DFT results

rhombohedral Hf2Si3C5 (R3m), +1% (0001) biaxial strain | PBE | strain component in the direction normal to (0001) -0.548 %
BiTaSe4, freestanding sheet, ε_yy = +1%, other strain components zero, y in-plane and ⊥ shortest lattice vector | PBE | DOS within ~0.2 eV of E_F 0.292 states/eV per atom | elastic strain energy 0.690 meV/atom | in-plane uniaxial stress (+ tensile, − compressive) 0.594 N/m
Al8P2As3Sb3 (P3m1) | HSE06@PBE | theoretical minimum vertical band gap 0.835 eV
MoSSe (P-6m2), -1% uniaxial strain along [11-20] | HSEsol | theoretical bandgap energy 1.24 eV; vs lab value: MoSSe (P3m1): band gap 1.96 eV (film, 1 layer, 13 K, scanning tunnelling spectroscopy)
rhombohedral ScAlN2 (R-3m) | PBEsol | calculated density 4.263 g/cc | mean nearest-neighbour (NN) spacing 2.120 Å | unit cell dimension a 3.022 Å | unit-cell edge length c 29.53 Å | average distance from the Al site to its 6 nearest neighbors 2.086 Å
orthorhombic HgZn3Se2Te2 (Pmm2), +1.5% [100] uniaxial strain, lateral dimensions fixed | WC (remark: doubtful: the gap is so narrow that the bands may be inverted) | effective mass of electrons 0.04 m_e
tetragonal Mg2CdHg2Se5 (I-4m2) | LDA | C13 48.47 GPa | C33 61.72 GPa | C44 22.58 GPa | Voigt-Reuss-Hill Poisson ratio ν_VRH 0.372 | polycrystalline longitudinal elastic wave velocity v_l 3.554 km/s | v_t (polycrystal) 1.605 km/s
orthorhombic GaB2As2P (Amm2) | r2SCAN+rVV10 | atomic volume 20.0 Å³/atom
tetragonal KLaMg2O4 (P4/mmm), +1.5% (001) biaxial strain | PBEsol | atomic volume 14.9 Å³/atom
tetragonal AuMnF4 (I4/mcm) | PBE+U | ΔE_f -2.01 eV/atom
Sr3Ti2SnO9 (P4/mmm), -2.4% uniaxial strain along [100] | MACE-MPA-0 (machine-learned potential) | atomic volume 12.6 Å³/atom
Al3NPAs (P3m1) | PBEsol (remark: doubtful: the k-mesh, or the interpolation on it, may be too coarse) | mean nearest-neighbour (NN) spacing 2.148 Å | shortest P–neighbor distance in the first coordination shell 2.294 Å | maximum first-shell P–neighbour separation r_max 2.350 Å
orthorhombic ZrTiH2 (Pmm2) | PBE | unit cell dimension a 3.088 Å | b-axis lattice constant 3.113 Å | unit-cell edge length c 14.42 Å | calculated density 5.071 g/cc | mean nearest-neighbour (NN) spacing 1.939 Å
spinel Sn3N4 (Fd-3m) | LDA | atomic volume 12.8 Å³/atom
monoclinic Ge3Si3N8 (C2), -1% (100) biaxial strain | HSE06@PBE | theoretical bandgap energy 4.52 eV
orthorhombic Ta3VO10 (Amm2) | PBEsol0 | theoretical bandgap energy 3.91 eV
LaHg (Pm-3m), on the lattice of LaZn | PBEsol | theoretical bandgap energy 0.00 eV
nickeline (NiAs) (P63/mmc) | PBEsol (remark: doubtful) | average band velocity magnitude at E_F 5.440 10⁵ m/s
monoclinic CuIn2Al3O8 (Cm), +1.6% biaxial strain in (001), no Poisson relaxation | LDA | DOS within ~0.4 eV of E_F 0.111 states/eV per atom | maximum site-projected spin moment 0.076 μ_B
hexagonal CsNiI3 (P6_3/mmc) | r2SCAN+rVV10 | maximum site-projected spin moment 1.413 μ_B
rhombohedral AgFeC2O6 (R-3), -2% axial strain in the [0001] direction | r2SCAN (remark: not the ground state) | maximum site-projected spin moment 3.971 μ_B
cubic SrV2 (P4_332) | PBE (remark: not the ground state) | calculated density 4.403 g/cc | mean nearest-neighbour (NN) spacing 2.619 Å | unit cell dimension a 6.588 Å | average distance from the V site to its 3 nearest neighbors 2.354 Å
tetragonal Ba2CuWO6 (P4/mmm), P4/mmm site ordering, fraction of unlike pairs = 67% | PBEsol | calculated density 7.643 g/cc | mean nearest-neighbour (NN) spacing 2.116 Å
hexagonal ZrN (P6_3/mmc) | LDA | atomic volume 11.5 Å³/atom; vs lab value: ZrN (Fm-3m): volume 11.99 Å³/atom (diffraction)